First-principles data

[rVV10+SOC] Fe3GeTe2 (space group P63/mmc): electronic density of states near the Fermi level (within about 0.4 eV) = 0.836 states/eV per atom, maximum atom-resolved spin moment = 2.426 μB, maximum absolute local orbital moment = 0.087 μB [experimental value: ordered moment 1.625 μB (for Fe, saturation moment per Fe at 0 K)]
[HSE06] La6FeCoC8 (space group No. 2): electronic density of states near the Fermi level (within about 0.4 eV) = 0.267 states/eV per atom
[SevenNet-l3i5 (machine-learned potential)] Ca4N4ClF (space group No. 5): heat of formation = -1.39 eV atom⁻¹
[LDA] LaAuGa (space group No. 194): calculated energy band gap = 0.00 eV
[OFR2] 4H-Ag (space group P63/mmc): electronic density of states near the Fermi level (within about 0.2 eV) = 0.271 states/eV per atom, mean carrier speed at the Fermi energy = 13.81 10⁵ m/s
[LDA+U] Cs2RbCrF6 (space group No. 225): magnetic moment per atom = 0.30 μ_B/atom
[rVV10] C5H8NO3PS (space group No. 14), under an applied pressure of 3 GPa (remark: doubtful: two programs disagree under rVV10): hole effective mass (harmonic mean over directions) = 3.809 m_e
[PBEsol] Ba3EuTi4O10 (space group No. 139): transverse elastic wave velocity in the polycrystal = 3.494 km/s, θD from elastic constants = 483.0 K
[HSE06] ordered Hf0.75Ti0.25S2, two-dimensional (2D) nanosheet, biaxially strained in plane by -3%: calculated energy band gap = 1.24 eV
[N12-SX] SrMg6Al2 (space group No. 123), under biaxial strain of +1.5% in the (001) plane: calculated energy band gap = 0.00 eV
[PBEsol] TaCoSi (space group Pnma): electronic density of states near the Fermi level (within about 0.4 eV) = 0.461 states/eV per atom, GH = 143.1 GPa, polycrystalline Young's modulus (Hill) = 360.8 GPa, Poisson's ratio from the Hill-averaged bulk and shear moduli = 0.261, vL (polycrystal) = 6.213 km/s, transverse elastic wave velocity in the polycrystal = 3.534 km/s
[PBEsol] TaNbNi2Si2 (space group No. 31), under an applied pressure of 16 GPa: calculated energy band gap = 0.00 eV
[PET-OMAD-S (machine-learned potential)] RhCu4Al5 (space group No. 12), under biaxial strain of +1.5% in the (010) plane: elastic strain energy = 4.456 meV atom⁻¹, direction-averaged in-plane stress σip (positive for tension) = 3.334 GPa
[PBEsol] Ca2MgNi4Sn3 (space group No. 115): calculated energy band gap = 0.00 eV
[r2SCAN] CaSn2Te3 (space group No. 164), under biaxial strain of +1% in the (0001) plane: atomic volume = 33.2 Å³ per atom
[r2SCAN+rVV10] Ge2H12B2N2 (space group P21/c): atomic volume = 9.4 Å³ per atom
[r2SCAN] Nb3Ru (space group Cmcm): a = 6.453 angstrom, b lattice parameter = 9.083 angstrom, lattice parameter c = 4.558 angstrom, density ρ = 9.441 g/cm^3, average distance from each atom to its closest neighbor = 2.779 angstrom, distance from niobium to the closest atom in its first coordination shell = 2.778 angstrom
[PBEsol] Co8Pt (space group No. 139), lattice parameters set to Co8Ni values: magnetic moment per atom = 1.46 μ_B/atom
[MS-B86bl] Pt2Ni3Pb4 (space group No. 156), (0001) in-plane biaxial strain of -2.25%, no out-of-plane cell relaxation: calculated energy band gap = 0.00 eV
[r2SCAN] CuAg7 (space group Fm-3m): heat of formation = 0.05 eV atom⁻¹
[PBEsol] Pb3SiO (space group No. 221): lowest zone-centre optic mode frequency (negative when imaginary) = -82.15 cm⁻¹
[TASK] LiSr2AuO4 (space group P4/mmm), +1% biaxial strain in the (001) plane: hole effective mass (harmonic mean over directions) = 1.363 m_e
[GFN1-xTB (tight binding)] B4P3As (space group No. 156): compression modulus = 161 GPa
[PBEsol] HfNi2Si2 (space group No. 139), under uniaxial strain of -1% in the [110] direction: calculated energy band gap = 0.00 eV